DFT results

Task: estimate the DFT (PBEsol) result for a neutral vacancy on the Y sublattice in trigonal YAgMg (space group P31m) (pure-element reservoirs, 27-atom supercell).
Answer: energy of formation 0.5 eV

Task: estimate the RPBE result for a (11-20)-oriented surface of CuPt-ordered GaAs0.5Sb0.5 (space group R3m) (thickness t = 8.5 Å).
Answer: conduction band minimum below the vacuum level 3.8 eV

Task: estimate the DFT (PBE) result for a (11-20)-oriented surface of trigonal HfNbCrN3 (space group P3m1) (thickness t = 7.9 Å) (remark: doubtful).
Answer: electronic density of states near the Fermi level (within about 0.2 eV) 0.594 states/eV per atom

Experimentally, Si3N4 (amorphous) has an electron affinity of 2 eV.
Task: estimate the DFT (LDA) result for a (0001)-oriented surface of beta-Si3N4 (thickness t = 4.4 Å).
Answer: conduction band minimum below the vacuum level 4.9 eV

In experiments on TaSe2 (P63/mmc), the work function is 5.5 eV (film, 4 layers, in-situ ultraviolet photoemission).
Task: estimate the optB86b-vdW result for a sheet of hexagonal TaSe2 (space group P63/mmc) (1L).
Answer: work function Φ 5.5 eV

Q: What does HSE06@PBE give for a (10-10)-oriented surface of trigonal Ga3Al3As2PSb3 (space group P31m) (thickness t = 6.3 Å)?
A: The conduction band minimum below the vacuum level is 4.4 eV.

Q: What does DFT (PBEsol) give for a (11-20)-oriented surface of rhombohedral InAl4P2As3 (space group R3m) (thickness t = 8.0 Å)?
A: The average nearest-neighbor distance is 2.405 Å, the film thickness (nucleus to nucleus) is 7.166 Å and the min. internuclear distance is 2.327 Å.

In the lab, TiO2 (P42/mnm) shows an ionisation energy of 8 eV ((110) face).
Q: What does hybrid DFT (HSE06) give for a (100)-oriented surface of rutile TiO2 (thickness t = 4.6 Å)?
A: The IP is 9.0 eV.

Q: What does PET-MAD-S 1.6 (machine-learned potential) give for Zr2CN (space group P4/mmm)?
A: The formation enthalpy is -1.6 eV per atom.

Measurements on Ta2O5 (Pmmm) find a volume of 12.73 Å³/atom (diffraction).
Task: estimate the DFT (LDA) result for orthorhombic Ta2O5 (space group Cmmm).
Answer: cell volume per atom 14 Å³ per atom

Q: What does DFT (PBEsol) give for a (111)-oriented surface of AuCu3-type LuGa3 (thickness t = 7.2 Å)?
A: The surface formation energy is 1.2 J/m².

Task: estimate the hybrid DFT (HSE06) result for trigonal NaTiWO4 (space group P3m1).
Answer: theoretical electronic band gap 0.0 eV

Q: What does PBE+D3(BJ) give for a sheet of monoclinic NbWSe4 (space group C2/m) (1L)?
A: The formation enthalpy is -0.6 eV per atom.

Q: What does PBE0@PBE give for a (10-10)-oriented surface of hexagonal InAlO3 (space group P63/mmc) (thickness t = 8.5 Å)?
A: The IP is 7.4 eV.

Task: estimate the DFT (PBEsol) result for a Ga dopant on a Ge site in trigonal YAl2Ge2 (space group P-3m1) (substituted fraction x = 1/12).
Answer: a 4.215 Å, unit-cell parameter c 6.598 Å, ⟨d_NN⟩ (dopant site, 4-fold coordination) 2.515 Å and relative change in mean atomic volume 0.062 %

Task: estimate the DFT (r2SCAN) result for a (11-20) film of KYF4 (about 8 Å thick (on the ordered crystal's own axes), with Rb for the outermost K).
Answer: conduction band minimum below the vacuum level 0.7 eV